Simulation summary

When SiAs2 (P-3) is calculated with r2SCAN+rVV10, the total magnetic moment per atom is 0.0 Bohr magnetons per atom.
We ran r2SCAN on LuMnSi (P4/nmm) and found that its V/N is 18 Å3/atom. Experimentally, LuMnSi (Pnma) has a volume of 17.65 Å³/atom (diffraction).
We ran r2SCAN+rVV10 on CrVF4 (C2/m) and found that its theoretical density is 3.97 g/cm^3, its signed distance to the hull of all other phases (positive above) is 49 meV per atom and its cohesive energy of the solid is 4.91 eV atom⁻¹.
We ran r2SCAN+rVV10 on BePdF6 (P4/n) and found that its formation enthalpy is -2.1 eV atom⁻¹.
When Ga₃VO₇ (R3m) is calculated with r2SCAN, the theoretical density is 4.73 g/cm^3, the signed distance to the hull of all other phases (positive above) is 22 meV per atom and the cohesive energy of the solid is 5.21 eV atom⁻¹.
We ran r2SCAN+U on AgMnF4 (P21/c) (remark: the magnetic order is undecided) and found that its highest magnetic moment on any atom is 3.32 μ_B, its magnetization is 0.60 T and its energy advantage of parallel spin alignment over the best alternative arrangement is 0.0 meV per magnetic atom.
When LaMn3Cr4O12 (P1) is calculated with r2SCAN+U (remark: the magnetic order is undecided), the highest magnetic moment on any atom is 3.36 μ_B and the magnetization is 0.00 T.
When PbBi₂O₄ (P1̄) is calculated with r2SCAN+rVV10, the formation enthalpy is -1.3 eV atom⁻¹.
When TbCd₂ (P6/mmm) is calculated with r2SCAN (remark: 4f moments left out), the highest magnetic moment on any atom is 0.08 μ_B, the magnetization is 0.02 T, the Fermi-level spin polarization magnitude is 14 % and the energy advantage of parallel spin alignment over the best alternative arrangement is 1 meV per magnetic atom.
When Mn₄NBr₅ (I4₁/a) is calculated with r2SCAN+U+rVV10, the highest magnetic moment on any atom is 3.89 μ_B, the magnetization is 0.00 T and the energy advantage of parallel spin alignment over the best alternative arrangement is -122 meV per magnetic atom.
When NiMnCl4 (P21212) is calculated with r2SCAN+U, the V/N is 21 Å3/atom.
We ran r2SCAN on D019 Co₃Pt (P6₃/mmc) and found that its calculated band gap is 0.0 eV.
We ran r2SCAN on Fe2NiPd (Pmmm) and found that its V/N is 12 Å3/atom.
We ran r2SCAN+U on CsCoO₂ (P4/nmm) and found that its formation enthalpy is -1.3 eV atom⁻¹.
We ran PBE on Mg₃FeAl₉Si₅ (P6̄2m) and found that its total magnetic moment per atom is 0.0 Bohr magnetons per atom.
When RbBaGdH₆ (Pmn2₁) is calculated with r2SCAN, the V/N is 16 Å3/atom.